Calculated properties

Crystal  Space group  Case  Method  Calculated minimum direct band gap [eV]  observed
Zn₃MgO₄  P3m1  -  PBE0@PBE  3.678  Mg0.25Zn0.75O (alloy, wurtzite, P63mc): band gap 3.8 eV (film, 300 K, optical absorption)
TiZrBa₂O₆  Fm3̄m  at p = 2.5 GPa  LDA  2.266  -
GaRbF₄  I4̄m2  with the lattice vectors of CsGaF₄  LDA  5.278  -
SnGeSSe  Pm  +3% biaxial strain parallel to (001), zero out-of-plane strain  HSE06@PBE  1.545  -
Ge₃N₄  P31c  -  r²SCAN  2.758  -
InGa3Al2P2As4  P1  -1% uniaxial strain along [100]  HSE06@PBE  1.823  -
Sc₂Ge₂Te₅  P3̄m1  uniaxial [11̄00] strain of -4.5%  rev-vdW-DF2  0.643  -
SnSi3C4  P3m1  +1% biaxial strain in the (0001) plane  vdW-DF-cx  2.554  -